Simulation summary

compound  symmetry  system  functional  result  experiment
orthorhombic Co₃Mn₂Si  Cmmm  -  r2SCAN  shear modulus 124 GPa; Young's modulus 310 GPa  -
triclinic Cu₃Nb₂O₈  P-1  -  HSE06  calculated energy band gap 3.3 eV  Cu3Nb2O8 (P-1): band gap 2.5 eV (film, 145 nm, 295 K, UV-vis absorption edge)
Ag2BeSnSe4  I-42m  -  r2SCAN+rVV10  bulk modulus 59 GPa  -
tetragonal GaNaTe₂  I-42d  -  r2SCAN+rVV10  formation enthalpy -0.7 eV atom⁻¹  -
triclinic CuC₆N₂H₁₆Br₄  P-1  -  HSE06  calculated direct gap E_g^dir 2.17 eV  -
hexagonal HfK₂O₃  P6₃/mcm  -  r2SCAN  shear modulus 43 GPa; Young's modulus 112 GPa  -
monoclinic Co₂NZr₈  C2/m  -  r2SCAN  shear modulus 53 GPa; Young's modulus 138 GPa  -
monoclinic Ba₂LaO₆Ru  C2/m  -  HSE06  decrease in HSE06 E_g on switching to the FM configuration 0.19 eV; HSE06 band gap in the ferromagnetic state 2.23 eV  -
Mg2Fe2O5  Cmcm  -  r2SCAN  average volume per atom 10 Å³ per atom  -
Zr3CuO  Cmcm  -  r2SCAN  bulk modulus 150 GPa  -
half-Heusler TiPdSn  F-43m  (111) surface  r2SCAN  E_surf 1.6 J m⁻²  -
monoclinic NbO₄V  P2₁/c  -  r2SCAN+U  net magnetic moment μ 0.0 μB/atom  -
hexagonal RuTc₃  P6₃/mmc  -  the RPA on formation and cohesion (on r2SCAN's orbitals)  E_coh (RPA) 6.90 eV atom⁻¹; RPA formation energy -0.062 eV atom⁻¹  -
TiNb2C3  C2/m  (131) surface  r2SCAN  E_surf 1.6 J m⁻²  -
rhombohedral InO₃Sc  R-3  -  r2SCAN  average volume per atom 12 Å³ per atom  -
monoclinic BiKO₂  C2/c  -  HSE06  calculated energy band gap 2.7 eV  -
triclinic ordered ReSe₀.₅S₁.₅  P-1  -  r2SCAN  bulk modulus 41 GPa  -
FeTiO3  Cc  -  spin-polarised G0W0 from HSE06 (with r2SCAN+U's spin-orbit coupling added)  conduction-band-edge exchange splitting ΔE_ex (G₀W₀/HSE06 + SOC) 0.00 eV; SOC-corrected G₀W₀ bandgap (HSE06 starting point) 1.99 eV; HSE06+G0W0+SOC energy of the lowest empty d level relative to the conduction band minimum 0.00 eV  -
Cs2CrF6  I4/mmm  -  r2SCAN  shear modulus 7 GPa; Young's modulus 19 GPa  -
triclinic Hf₇O₁₆Si  P1  -  r2SCAN  bulk modulus 172 GPa  -
NiAs-type iron monoantimonide  P6₃/mmc  u: 6.8, double counting: fixed, kelvin: 600  r2SCAN+DMFT at 600 K with U = 6.8 eV and a fixed double counting  smaller of the magnetic-ion shares of the valence and conduction band edge states in DMFT, taken as 0 when no gap exists or a wide band sets it 0.00 %  -
triclinic Ni₉O₁₀Zn  P-1  -  r2SCAN+DMFT at 600 K, paramagnetic  highest DMFT-calculated instantaneous local moment along the quantization axis 1.91 Bohr magnetons; maximum single-axis long-lived local moment of the paramagnetic phase from DMFT 1.88 Bohr magnetons; DMFT band gap in the paramagnetic phase 4.59 eV  -
LiCdFeF6  P-31c  -  r2SCANh  formation enthalpy -2.8 eV atom⁻¹  -
Cu5O2(AsO4)2  P-1  -  r2SCAN+DMFT at 600 K, paramagnetic  highest DMFT-calculated instantaneous local moment along the quantization axis 0.94 Bohr magnetons; maximum single-axis long-lived local moment of the paramagnetic phase from DMFT 0.88 Bohr magnetons  -